How well do first-principles methods describe Pd3In7 (Im-3m)?

Lattice constant a. Calculations give 9.512 Å with r²SCAN. In the lab it is 9.428 Å (Ru3Sn7 type, grown from In flux, powder XRD).

Formation energy. Calculations give -0.478 eV/atom with mBEEF, -0.407 eV/atom with PBEsol, -0.388 eV/atom with PBE, -0.458 eV/atom with r²SCAN and -0.378 eV/atom with PET-OMat-S (machine-learned potential). Measurements give -430 kJ/mol, or -0.446 eV per atom (formation enthalpy, at 300 K, by direct drop calorimetry) and -430 kJ/mol, or -0.4457 eV/atom (formation enthalpy, 300 K, high-temperature direct drop calorimetry).